DFT results

When barium magnesium titanium nitride (BaMg$_3$TiN$_4$) (Cm) is calculated with r2SCAN, the atomic volume is 14 Å^3/atom.
When europium palladium gold antimonide (EuPd$_2$AuSb) (P4/nmm) is calculated with r2SCAN, the magnetic moment is 1.4 μB per atom.
We ran r2SCAN on Ti$_3$Ru$_4$Sn$_4$ intermetallic (R-3m) and found that its E$_{form}$ is -0.3 eV atom⁻¹.
When Ca$_3$Mg intermetallic (Pm-3m) is calculated with r2SCAN, the atomic volume is 37 Å^3/atom.
We ran G0W0 from r2SCAN on triclinic CaGe$_2$O$_5$ and found that its theoretical difference between the direct and fundamental G0W0 band gaps without excitonic effects is 0.04 eV.
When thallium neodymium selenide (TlNdSe$_2$) (R-3m) is calculated with HSE06+D3 (remark: 4f levels left out), the theoretical band gap is 1.4 eV.
We ran PBE on L12 Pd$_3$Pt (Pm-3m) and found that its calculated density is 13.91 g/cc, its energy above the convex hull of competing phases is -1 meV/atom, its cohesive energy E$_c$ is 4.19 eV atom⁻¹ and its DOS at E$_F$ is 2.31 per eV per atom.
When lead uranium bromide (PbUBr) (P4/nmm) is calculated with r2SCAN+rVV10, the atomic volume is 29 Å^3/atom.
We ran r2SCAN on 2H-SiC (P63mc) and found that its calculated density is 3.22 g/cc, its energy above the convex hull of competing phases is -295 meV/atom and its cohesive energy E$_c$ is 6.44 eV atom⁻¹. Experimentally, it has a density of 3.2 g/cm³ (2H wurtzite, single crystal, X-ray density, X-ray diffraction). Experimentally, SiC (phase not stated) has a cohesive energy of 6.34 eV per atom.
When lithium aluminum tetrafluoride (P2/c) is calculated with r2SCAN, the E$_{form}$ is -3.6 eV atom⁻¹.
When B4O3N2 (Imm2) is calculated with r2SCAN, the calculated density is 3.38 g/cc, the energy above the convex hull of competing phases is 107 meV/atom and the cohesive energy E$_c$ is 6.68 eV atom⁻¹.
We ran r2SCAN+U on manganese fluosilicate (P2$_1$/c) and found that its atomic volume is 12 Å^3/atom.
When rubidium gold chloride (RbAuCl$_2$) (I-42m) is calculated with r2SCAN+rVV10, the magnetic moment is 0.0 μB per atom.
We ran r2SCAN on potassium gold carbide (KAuC$_2$) (P4/mmm) and found that its calculated density is 4.60 g/cc, its energy above the convex hull of competing phases is 309 meV/atom and its cohesive energy E$_c$ is 4.75 eV atom⁻¹.
When yttrium iron silicide (YFeSi) (P4/nmm) (no spin) is calculated with r2SCAN+rVV10, the E$_{form}$ is -0.5 eV atom⁻¹.
When Na2Mg2TeO6 (C2221) is calculated with r2SCAN, the magnetic moment is 0.0 μB per atom.
When FeO$_8$Sb$_3$ (Amm2) is calculated with r2SCAN+U, the calculated density is 6.22 g/cc, the energy above the convex hull of competing phases is 166 meV/atom and the DOS at E$_F$ is 0.16 per eV per atom.
When lithium zinc titanium oxide (Li$_2$ZnTiO$_4$) (Pc) is calculated with r2SCAN, the atomic volume is 11 Å^3/atom.
We ran r2SCAN+rVV10 on ordered H$_3$O$_5$K$_{0.75}$Na$_{0.25}$S (Pc) and found that its atomic volume is 11 Å^3/atom.
When Cl$_3$Li$_4$NbS$_2$ (P-6m2) is calculated with HSE06+D3, the theoretical lowest direct bandgap is 1.87 eV, the calculated density is 3.25 g/cc and the energy above the convex hull of competing phases is 28 meV/atom.
When calcium tantalum nitride (CaTaN$_2$) (R-3m) is calculated with PBE, the E$_{form}$ is -1.2 eV atom⁻¹. Measurements on CaTaN2 (R-3m) find a formation enthalpy of -643.7 kJ/mol (powder, high-temperature oxide melt drop solution calorimetry).
We ran r2SCAN on zirconium iron telluride (Zr$_6$FeTe$_2$) (P-62m) and found that its E$_{form}$ is -0.5 eV atom⁻¹.
We ran r2SCAN on BC$_4$CoN$_4$ (C2/c) and found that its magnetic moment is 0.0 μB per atom.
We ran r2SCAN+rVV10 on rubidium indium selenide (I-4m2) and found that its theoretical band gap is 1.4 eV.
We ran HSE06 on Tl2HfF6 (P-62m) and found that its atomic volume is 16 Å^3/atom.
When Mn2NiSi6 (Cmmm) (no spin) is calculated with r2SCAN, the atomic volume is 13 Å^3/atom.
We ran PBE on tantalum vanadium aluminum boride (TaV$_2$Al$_3$B$_3$) (Cmcm) and found that its modulus of rigidity (G) is 132 GPa and its Young's modulus is 318 GPa.
When KLaMo2O8 (I-4) is calculated with r2SCAN, the magnetic moment is 0.0 μB per atom.
When YFe2SiC (Cmcm) is calculated with r2SCAN, the E$_{form}$ is -0.4 eV atom⁻¹.
When YNI (P21/c) is calculated with r2SCAN+rVV10, the magnetic moment is 0.0 μB per atom.
We ran r2SCAN on Tl2Pt(CN)4 (P-1) and found that its theoretical band gap is 3.3 eV.
When cesium lanthanum sulfide (CsLaS$_2$) (R-3m) is calculated with r2SCAN+rVV10, the calculated density is 4.32 g/cc, the energy above the convex hull of competing phases is -128 meV/atom and the cohesive energy E$_c$ is 4.98 eV atom⁻¹.